DFT results

- ordered In₀.₅Ga₀.₅Se, nanosheet, +2% equibiaxial in-plane strain: PBE+D3(BJ) ionization energy 5.5 eV
- Fe₄Ni in I4/mmm, #139: PET-OMat-S (machine-learned potential) volume 12 Å³/atom
- HfTi₂NbN₄ in P2/m, #10, pressurized to 4 GPa: DFT-PBEsol longest distance from Ti to its first shell of neighbours 2.122 Å, change in volume -1.292 %
- FeCu₅Ga₃Sn in Cmcm, #63: DFT-PBE energy of formation 0.0 eV/atom
- VS₂ in Pa3̄, #205: DFT (r2SCAN) (remark: doubtful: it includes the strain energy of another functional's geometry) energy of formation -0.8 eV/atom
- AgCuSe in Cmcm, #63, pressurized to 15 GPa: hybrid DFT (HSE06) calculated band gap 0.0 eV
- CaPbTe₂ in P4/mmm, #123: optB88-vdW volume 34 Å³/atom
- WSeTe in P6₃mc, #186: MACE-MPA-0+D3(BJ) (machine-learned potential) lowest optical phonon at the zone centre (negative if imaginary) 20.08 cm⁻¹
- InGaO₃ in Cm, #8, -0.8% uniaxial strain parallel to [001]: DFT (r2SCAN) mean electron mass 0.21 m_e
- ordered InSb₀.₂₅P₀.₇₅ in P4̄3m, #215: DFT-PBE (remark: doubtful; without LO-TO splitting) top optical phonon 284 cm-1
- Cd2V3NiO8 in P-1: DFT (r2SCAN) calculated gap between filled and empty bands at the mesh's k-points, which can be wider than the band gap (0 if under 0.1 eV) 0.11 eV
- hexagonal NdPO₄: DFT-PBEsol largest spin moment on one atom 2.823 μB
- Li₂ScInI₆ in Fm3̄m, #225: PET-OMat-S (machine-learned potential) (remark: without LO-TO splitting) top optical phonon 186 cm-1
- 4H-SiC in P63mc: DFT-PBE volume 10 Å³/atom; vs measured: SiC (24-layer polytype, R3m): volume 10.37 Å³/atom (diffraction)
- MoReS₃Se in P3m1, #156: DFT (LDA) volume 17 Å³/atom
- Mg5S2SeTe2 in I-4m2: DFT-PBE energy of formation -1.1 eV/atom
- TiNbN₂ in I4₁/amd, #141: DFT (r2SCAN) (remark: doubtful: it includes the strain energy of another functional's geometry) energy relative to the C2/m structure 11.50 meV/atom
- WMoO6 in P21, -1% biaxial strain in the (001) plane: DFT-PBE volume 14 Å³/atom
- NaLaZr₂O₆ in P4/mmm, #123, pressurized to 4 GPa: MACE-MPA-0 (machine-learned potential) volume 14 Å³/atom
- NiAl2 in Immm, +1.2% shear strain between [010] and [001]: LAK density of states within about 0.2 eV of the Fermi level 0.264 states/eV per atom, mean Fermi velocity 7.498 10⁵ m/s
- Y₂HfGeO₇ in Cm, #8, +0.8% uniaxial strain parallel to [010]: DFT-PBEsol lattice constant a 6.844 Å, lattice constant b 9.333 Å, lattice constant c 5.259 Å, density 5.458 g/cm³, mean distance to the nearest neighbour 1.908 Å, shortest distance from Ge to its first shell of neighbours 1.748 Å
- InAlMgO₄ in R3m, #160, +4.5% [112̄0]/[0001] shear strain: DFT (LDA) calculated band gap 2.3 eV
- RuCoNiGe₆ in C2/m, #12: LAK (remark: doubtful: it includes the strain energy of another functional's geometry) energy relative to the Imm2 order 0.502 meV/atom
- GaAl₂N₃ in P3m1, #156, +1.5% [112̄0]/[11̄00] shear strain: DFT-PBE hole mass (harmonic mean over directions) 0.612 m_e, energy relative to the unstrained cell 1.031 meV/atom, shear stress 1.922 GPa